CrNi4 (I4/m) by SevenNet-0 (machine-learned potential) => lowest optical phonon at the zone centre (negative if imaginary) 174.0 cm⁻¹
RuCoNi2 (F-43m), constrained to the MnCoNi2 lattice by r2SCAN meta-GGA => magnetic moment 1.2 μB/atom
WTiO4 (Cmmm), +1% biaxial strain parallel to (010) by CHGNet 0.3.0 (machine-learned potential) (remark: doubtful: it relaxed to a cell whose proportions differ from the given one's by over 8%) => volume 12 Å³/atom
TaS2 (Pnnm) by MACE-MPA-0 (machine-learned potential) => volume 20 Å³/atom [experiment: TaS2 (Fmm2): volume 35.06 Å³/atom (diffraction)]
In3Ag5O4 (C2/m), under 3 GPa by PET-OMat-S (machine-learned potential) => volume 19 Å³/atom
cubic K2PtBr6, under 2 GPa by DFT (PBE) => electron effective mass 0.40 m_e
MgZnSi2N4 (Pc), under 5 GPa by DFT (PBEsol) => longest distance from N to its first shell of neighbours 1.754 Å, change in volume -2.434 %
Ga4Al3N7 (R3m) by PET-MAD-S 1.6 (machine-learned potential) => lowest optical phonon at the zone centre (negative if imaginary) 75.57 cm⁻¹